compound  space group  system  functional  result  measured
InBa$_{4}$Sb$_{3}$O$_{12}$  No. 123  -  r²SCAN  r2SCAN-calculated ε$_{inf}$ 5.52  -
MgTiSb2O8  P2, No. 3  temperature: 300, grain: 20  Boltzmann equation in PET-MAD, on a structure that the potential relaxed and DFT didn't  mean phonon thermal conductivity κ$_{ph}$ at 300 K from the Peierls-Boltzmann equation with a learned interatomic potential 11.91 W/(m K); κ$_{ph}$ at 300 K along the most thermally conductive direction, from the BTE using a machine learning potential (MLP) 14.58 W/(m K); smallest eigenvalue of κ$_{lat}$ (ML potential, phonon BTE, T = 300 K) 10.44 W/(m K); ratio of κ$_{L}$ along the most conductive direction to that along the least conductive at 300 K (Boltzmann transport, ML interatomic potential) 1.40; mean phonon thermal conductivity κ$_{ph}$ at 300 K for isotopically pure material (Boltzmann transport, machine-learned force field) 11.98 W/(m K); mean frequency-normalised phonon linewidth at 300 K from MLIP-based Boltzmann transport 1.20 %  -
orthorhombic ZnGeN$_{2}$(100) slab  -  -  r²SCAN  ionization energy 5.61 eV  -
BePt$_{6}$RhTiSi(010) slab  No. 65  -  r²SCAN  surface energy 1.67 J m-2  -
Zn$_{2}$MgO$_{3}$  No. 36  -  r²SCAN  compression modulus 141 GPa  -
Os$_{3}$Sc$_{3}$Ge$_{2}$Si(10-11) slab  No. 189  -  r²SCAN  surface energy 2.29 J m-2  -
WHg$_{2}$O$_{4}$  No. 7  -  r²SCAN  calculated E$_{P}$ at the smallest direct gap 0.00 eV  -
rutile SnO$_{2}$  -  -  HSE06  net magnetic moment μ 0.00 μB per atom  -
ordered Sb$_{2}$Te$_{0.5}$Se$_{2.5}$  No. 166  -  r2SCAN+rVV10  crystal density 5.97 g/cc; E$_{compound}$ − E$_{competing}$ phases 34 meV per atom; cohesion energy 2.95 eV per atom  -
TaVIr2Ge2  I-42d  -  r²SCAN  atomic volume 17.1 Å³ per atom  -
TiGeVO6  Pna21  -  r2SCAN+U  compression modulus 240 GPa  -
Mn$_{2}$NbP$_{12}$  No. 15  -  derived from Berry phases for the Born charges (r2SCAN+U)  average transverse effective charge of manganese -4.37 e  -
Li2ZnCl4  Fd-3m  -  r²SCAN  atomic volume 19.6 Å³ per atom  volume = 19.77 Å³/atom (diffraction)
Ga4KRb3O8  #19  -  r2SCAN+rVV10  crystal density 4.63 g/cc; E$_{compound}$ − E$_{competing}$ phases -1 meV per atom; cohesion energy 4.44 eV per atom  -
ThH2S  Pmmn, No. 59  -  HSE06  calculated direct band gap 2.64 eV  -
IrTe$_{2}$  No. 164  -  optB88-vdW  net magnetic moment μ 0.00 μB per atom  -
Ta5W2Mo2B2  Cmmm  (101) surface  r²SCAN  surface energy 3.10 J m-2  -
ZrW2N4  P-3m1  (0001) surface  r²SCAN  surface energy 0.05 J m-2  -
CuAgSr$_{2}$O$_{4}$  No. 12  -  r2SCAN+U with independent particles and r2SCAN+U's gap  spread in the absorption edge across light polarizations 2.25 eV; IPA optical dielectric constant 10.34; absorption coefficient at 589 nm 14.55 per μm; maximum theoretical power conversion efficiency (PCE) of a solar absorber layer 50 nm thick 10.6 %  -
3R-MoS$_{2}$  No. 160  -  r2SCAN+D4  crystal density 4.89 g/cc; E$_{compound}$ − E$_{competing}$ phases -255 meV per atom  density = 5.0098 g/cm³ (3R, single crystal)
Li4ZnGa2  R-3m  (11-20) surface  r²SCAN  surface energy 0.77 J m-2  -
ReTl$_{3}$O$_{6}$  No. 2  -  r²SCAN  atomic volume 19.2 Å³ per atom  -
Be2GaC  P-3m1  -  r²SCAN  net magnetic moment μ 0.00 μB per atom  -
InSbSe$_{3}$  No. 12  temperature: 600, bands: hse06, carriers: electrons, doping: 19  perturbation theory (r2SCAN)  high-frequency dielectric constant ε$_{∞}$ used in the AMSET calculation 10.9  -
YB$_{2}$C$_{2}$  No. 55  -  r²SCAN  atomic volume 10.5 Å³ per atom  -
rock-salt PbTe(100) slab  No. 225  -  r2SCAN+rVV10  surface energy 0.36 J m-2  -
SnZr$_{2}$  No. 194  spin-orbit: if heavy  the Boltzmann equation for a metal (on r2SCAN's electron-phonon coupling, with PBEsol's spin-orbit correction)  resistivity due to phonon scattering at 300 K, calculated with the r2SCAN functional and any correction for spin-orbit interaction 50.84 μΩ·cm; r2SCAN electron-phonon resistivity at 300 K in the lowest-resistivity direction, including any SOC correction 27.17 μΩ·cm; resistivity along the most resistive direction divided by that along the least resistive (r²SCAN, any spin-orbit correction included) 3.32; electron λ$_{mfp}$ (300 K, r2SCAN, any SOC correction applied) 11.4 nm; Drude relaxation time at 300 K (r2SCAN, with any spin-orbit correction) 35.4 fs; r2SCAN square-wire resistivity ρ (w = 8 nm, T = 300 K, any SOC correction included) 49.8 μΩ·cm  -
SnCu$_{2}$BaTe$_{2}$Se$_{2}$  No. 152  -  r2SCAN+rVV10  compression modulus 43 GPa  -
Sc2S3  C2/m  -  HSE06  calculated direct band gap 1.76 eV  Sc2S3 (Fddd): band gap = 2.53 eV (powder, diffuse reflection spectroscopy)
BeYSiN$_{3}$  No. 9  -  r²SCAN  net magnetic moment μ 0.00 μB per atom  -
RhSm$_{3}$O$_{7}$  No. 63  -  r²SCAN  crystal density 7.57 g/cc; E$_{compound}$ − E$_{competing}$ phases 35 meV per atom  -
HfReSi  P-62m  -  r²SCAN  crystal density 13.91 g/cc; E$_{compound}$ − E$_{competing}$ phases -226 meV per atom; cohesion energy 7.01 eV per atom; density of states at the Fermi energy 0.22 per eV per atom  -